Calculated properties

r2SCAN predicts that lithium lead iodide (Li$_2$PbI$_4$) (space group Imma) has a bulk modulus of 20 GPa.

HSE06 predicts that Zr6RuRh (space group I4/mmm) has a bulk modulus of 127 GPa.

Measurements on HgS (cinnabar, P3121) find a bulk modulus of 19.4 GPa (diamond-anvil powder XRD). PBEsol gives HgS (space group R3m) a bulk modulus of 60 GPa.

MACE-MPA-0 (machine-learned potential) predicts that intermetallic Pd$_7$Cu$_2$ (space group C2/m) has a bulk modulus of 144 GPa.

PET-OMAD-S (machine-learned potential) predicts that WMoSi$_2$C$_4$ (space group P3m1) has a bulk modulus of 227 GPa.

PBEsol gives InAsS3Se (space group P1) a bulk modulus of 19 GPa.

PET-OMat-S (machine-learned potential) gives intermetallic PtCo$_5$Al$_6$ (space group Cmmm) a bulk modulus of 170 GPa.

PBEsol predicts that AgAl5 (space group P4/mmm) has a bulk modulus of 90 GPa.

EAM (force field) predicts that intermetallic Co$_5$Pt$_4$Ni (space group Pmmm) has a bulk modulus of 212 GPa.

PBEsol gives intermetallic Mg$_4$Ta$_2$Ni$_3$Pd$_3$ (space group P4/mmm) a bulk modulus of 124 GPa.

r2SCAN predicts that SnGeSi10 (space group P3m1) has a bulk modulus of 87 GPa.

Measurements on BaS (Fm-3m) find a bulk modulus of 55.1 GPa (high-pressure X-ray diffraction). HSE06 predicts that rock-salt BaS (space group Fm-3m) has a bulk modulus of 44 GPa.

PET-OMat-S (machine-learned potential) predicts that intermetallic W$_6$Ni$_7$ (space group R$\bar{3}$m) has a bulk modulus of 254 GPa.

PBEsol predicts that LiSr2CuO4 (space group P4/mmm) (on the lattice of LiSr2AgO4) has a bulk modulus of 78 GPa.

PBEsol predicts that cobalt gallium germanide (Co$_4$Ga$_3$Ge) (space group R$\bar{3}$m) (with the lattice vectors of Co$_4$Ga$_3$Sn) has a bulk modulus of 137 GPa.

r2SCAN predicts that intermetallic Sc$_2$PdAg (space group Fm$\bar{3}$m) has a bulk modulus of 105 GPa.

PET-OMat-S (machine-learned potential) predicts that Sb2InSe4Cl (space group C2/m) (remark: doubtful: it relaxed to a cell whose proportions differ from the given one's by over 8%) has a bulk modulus of 24 GPa.

r2SCAN predicts that Ba$_5$As$_2$OTe (space group P4/mmm) (with the lattice vectors of Ba$_5$Sb$_2$OTe) has a bulk modulus of 27 GPa.

MACE-MPA-0 (machine-learned potential) predicts that scandium copper oxide (ScCu$_7$O$_{12}$) (space group Im$\bar{3}$) has a bulk modulus of 180 GPa.

PBEsol gives ZrCo5 (space group F-43m) a bulk modulus of 209 GPa.

PBEsol predicts that rubidium mercury scandium telluride (RbHg$_2$ScTe$_4$) (space group I222) has a bulk modulus of 14 GPa.

PBEsol gives intermetallic CoCu$_{15}$ (space group P$\bar{6}$m2) a bulk modulus of 169 GPa.

r2SCAN predicts that intermetallic CoIrAgCu (space group Pmm2) has a bulk modulus of 180 GPa.

MACE-MPA-0 (machine-learned potential) gives NbWRuCo5 (space group Pmm2) a bulk modulus of 252 GPa.

MACE-MPA-0 (machine-learned potential) gives TaRuN (space group P4/nmm) (remark: doubtful: it relaxed to a cell whose proportions differ from the given one's by over 8%) a bulk modulus of 256 GPa.

r2SCAN predicts that Sc$_4$GaC$_2$Pb (space group P$\bar{6}$m2) has a bulk modulus of 95 GPa.

PBEsol gives intermetallic Mn$_5$Ir (space group Cmmm) a bulk modulus of 194 GPa.

EAM (force field) predicts that NiAl5 (space group P-3m1) has a bulk modulus of 76 GPa.

PET-OMat-S (machine-learned potential) predicts that Cu2InBi2 (space group P21/m) has a bulk modulus of 54 GPa.

PET-OMat-S (machine-learned potential) gives intermetallic Co$_7$Sn (space group Fm$\bar{3}$m) a bulk modulus of 159 GPa.

r2SCAN predicts that Hf5MoCo4 (space group P4/mmm) has a bulk modulus of 154 GPa.

PBEsol predicts that intermetallic LuFeZn$_4$ (space group F$\bar{4}$3m) has a bulk modulus of 113 GPa.